{"compound": "intermetallic Li3MgGa2", "space_group": "P63/mmc, #194", "method": "r2SCAN", "phonon-limited resistivity at 300 K along the best direction in r2SCAN, with any correction for spin-orbit coupling [μΩ cm]": 28.52}
{"compound": "hawleyite (cadmium monosulfide)", "method": "r2SCAN", "remark": "without LO-TO splitting", "top optical phonon [cm-1]": 229, "experimental value": "CdS (F-43m): highest zone-centre phonon 246 cm⁻¹ (film, 4.1 nm, 100 K, in situ resonant Raman)"}
{"compound": "AlAsO3 (aluminium arsenite)", "space_group": "R-3, #148", "method": "r2SCAN+D4", "energy of formation [eV/atom]": -2.33}
{"compound": "chalcopyrite BeGeN2", "system": "(112) face", "method": "r2SCAN+U", "remark": "may be polar", "surface energy [J/m2]": 3.16}
{"compound": "Dy2O2(SO4) (dysprosium oxysulfate)", "space_group": "C2/c, #15", "method": "HSE06", "remark": "4f levels left out", "calculated band gap [eV]": 7.09}
{"compound": "calcium gallium phosphide Ca3Ga2P4", "space_group": "C2/c, #15", "method": "r2SCAN", "volume [Å³/atom]": 22.3}
{"compound": "rock-salt CaS", "space_group": "Fm-3m", "method": "r2SCAN", "lattice thermal conductivity in its best direction at 300 K by the Boltzmann equation in r2SCAN [W/(m K)]": 27.03}
{"compound": "Cu2HgSiS4", "space_group": "Pmn21", "method": "r2SCAN+rVV10", "bulk modulus [GPa]": 84}
{"compound": "beta-PrZnPO", "space_group": "R-3m", "method": "HSE06", "remark": "4f levels left out", "calculated least direct gap [eV]": 2.01, "calculated band gap with spin-orbit coupling [eV]": 1.98}
{"compound": "technetium silicide Tc2Si", "space_group": "I4/mmm, #139", "method": "r2SCAN", "bulk modulus [GPa]": 297}
{"compound": "SiBrCl2", "space_group": "C2/m", "method": "perturbation theory (r2SCAN)", "electronic permittivity, as AMSET was given it": 2.7}
{"compound": "intermetallic YAgIn2", "space_group": "Cmcm, #63", "method": "r2SCAN", "net moment [μB/atom]": 0.00}